First-principles data

According to r²SCAN, a V_O[0] center in La2CuAlO6 (Pmna, no. 53) has a ΔM_tot per vacancy of 0.00 μ_B.

According to PET-MAD, the (11-20) surface of Ta2V3Si (P63/mmc) has a ΔE_ads of undissociated CH4 (relaxed and computed with an ML potential) of -0.44 eV.

According to HSE06, BaPr2Sc2O7 (P42/mnm) (remark: 4f levels left out) has a calculated minimum direct energy gap of 5.30 eV.

According to PBEsol, SrLa4NiS4 (Cmcm, no. 63) has a ρ_calc of 5.62 g/cm3, an energy above the convex hull of competing phases of 37 meV/atom and a total DOS at the Fermi energy of 0.58 per eV per atom.

According to band alignment (HSE06, as a correction to r²SCAN), the (10-11) surface of Sr3VO4(AsO4) (R3) (remark: a learned potential puts a cut that couldn't be used 0.07 J/m² lower) has a HSE06 CBO vs. GaN of 2.77 eV, a hole barrier height Φ_h from GaN (HSE06) of -0.36 eV and a lower of the electron and hole barriers from GaN (HSE06, most stable facet) of -0.36 eV.

At the RPBE level, the Ni7Ge3 (010) surface (Cmmm, no. 65) (remark: on (010), O next to Ge and Ni, H to Ni) shows a RPBE energy of H2O fragments coadsorbed on neighboring sites of 0.15 eV.

According to r²SCAN, BiGeSbO6 (P312) has a bulk modulus K of 159 GPa.

Experimentally, Sr2CuScO3Se (P4/nmm) has a band gap of 2.95 eV (powder, diffuse reflectance). According to HSE06, Sr2CuScO3Se (P4/nmm) has a calculated minimum direct energy gap of 2.78 eV and a calculated E_g (with SOC) of 2.70 eV.

According to r²SCAN, Ni2Cu49Ge6 (R-3, no. 148) has a bulk modulus K of 159 GPa.

At the r²SCAN level, the Zr4CuAl7 (10-13) surface (P-3m1, no. 164) shows a surface energy per unit area of 1.8 J/m².

At the r²SCAN level, NaSrHO (Amm2, no. 38) shows a formation energy of -1.6 eV per atom.

At the r²SCAN level, Zn16(O2)2(OH)15F13 (P1, no. 1) shows a calculated band-gap energy of 2.9 eV.

Measurements on VO(PO4) (Pnma) find a volume of 11.87 Å³/atom (diffraction). At the r²SCAN+rVV10 level, alphaII-VO(PO4) shows an atomic volume of 11 Å³/atom.

At the r²SCAN, against HSE06's band edges level, a Co_Ca center in CaZnGeO4 (Pnma, no. 62) shows a donor level below the CBM of 2.64 eV and a deepest-level depth for Co of 1.79 eV.

At the r²SCAN level, Ra4CuAsS3 (P-3m1, no. 164) shows a bulk modulus K of 44 GPa.

At the BEEF-vdW, on RPBE's structures level, the Ti12Ta8PdPt2Au9C16 (0001) surface (P-3m1, no. 164) (slab: large) shows a BEEF-vdW hydrogen adsorption energy E_ads of 0.02 eV, an OH adsorption energy (BEEF-vdW) of 0.71 eV and a BEEF-vdW adsorption energy difference E_ads(H) − E_ads(OH) of -0.69 eV.

At the r²SCAN level, Mg2ZnN2 (I4/mmm, no. 139) shows a calculated minimum direct energy gap of 2.61 eV.

At the r²SCAN level, LiCdBeGaO4 (Pc, no. 7) shows a ρ_calc of 5.08 g/cm3, an energy above the convex hull of competing phases of 47 meV/atom and an E_coh per atom of 4.68 eV per atom.

According to r²SCAN, the Zr4Mn3Fe3Co2 (11-20) surface (R-3m, no. 166) has a surface energy per unit area of 2.2 J/m².

At the r²SCAN+rVV10 level, the Hg2SnGeAs4 (101) surface (I-4, no. 82) shows a surface energy per unit area of 0.6 J/m².

According to r²SCAN, Zr2AlSi (Amm2) has a net magnetization of 0.0 μ_B/atom.

According to an estimate of Ce³⁺'s light (PBEsol ΔSCF and a learned potential's force constants), CaYAlO4 (Pnma, no. 62) has an estimated Ce³⁺ Stokes shift of 0.36 eV and an estimated bandwidth of each component of the Ce³⁺ emission doublet at 300 K of 261 meV.

At the r²SCAN level, an O_i center in kappa-phase Hf9Re4Co shows a binding energy E_b of one inserted O atom of 5.61 eV, an effective volume of one added oxygen atom of 0.3 Å³ and an O-induced change in net cell magnetic moment (one atom added) of 0.00 μ_B.

According to r²SCAN, a V_O[0] center in CaIrO4 (P2_1, no. 4) has a ΔM_tot per vacancy of 0.67 μ_B.